Benchmark for Li3In2 (R-3m)

Lattice constant c: calculated: PBE 14.63 Å; PBEsol 14.47 Å; r2SCAN 14.58 Å | experiment: 14.74 Å (diffraction); 14.7 Å (single crystal, single-crystal X-ray diffraction)
Lattice constant a: calculated: r2SCAN 4.729 Å; PBEsol 4.696 Å; PBE 4.756 Å | experiment: 4.74 Å (single crystal, single-crystal X-ray diffraction); 4.748 Å (diffraction)
Volume: calculated: RPBE 19.9 Å³/atom; SevenNet-0 (machine-learned potential) 19.14 Å³/atom; r2SCAN 18.94 Å³/atom; MACE-MPA-0 (machine-learned potential) 19.05 Å³/atom; PBE 19.2 Å³/atom; AM05 18.72 Å³/atom; PBEsol 18.4 Å³/atom; LAK 19.72 Å³/atom; optB88-vdW 19.09 Å³/atom; optB86b-vdW 18.79 Å³/atom; vdW-DF-C09 18.84 Å³/atom; PW91 19.32 Å³/atom; PET-OMat-S (machine-learned potential) 19.03 Å³/atom; PET-MAD-S 1.6 (machine-learned potential) 18.93 Å³/atom | experiment: 19.18 Å³/atom (diffraction)
Formation energy: calculated: SevenNet-0 (machine-learned potential) -0.293 eV/atom; r2SCAN -0.375 eV/atom; PBEsol -0.334 eV/atom; AM05 -0.311 eV/atom; LAK -0.34 eV/atom; optB86b-vdW -0.314 eV/atom; PBE -0.313 eV/atom; PET-OMat-S (machine-learned potential) -0.321 eV/atom; PW91 -0.323 eV/atom; vdW-DF-C09 -0.317 eV/atom; PET-OMAD-S (machine-learned potential) -0.333 eV/atom; PET-MAD-S 1.6 (machine-learned potential) -0.381 eV/atom | experiment: -130.5 kJ/mol, or -0.2705 eV/atom (formation enthalpy, 298 K, solution calorimetry in liquid tin)